Calculated properties

According to revPBE+D3, B33 ZrPd has a volume of 18.0 A^3/atom. At the HSEsol level, alpha-Cs3Sb2Cl9 [#150] shows a volume of 33.0 A^3/atom. Measurements on it find a volume of 33.68 Å³/atom (diffraction).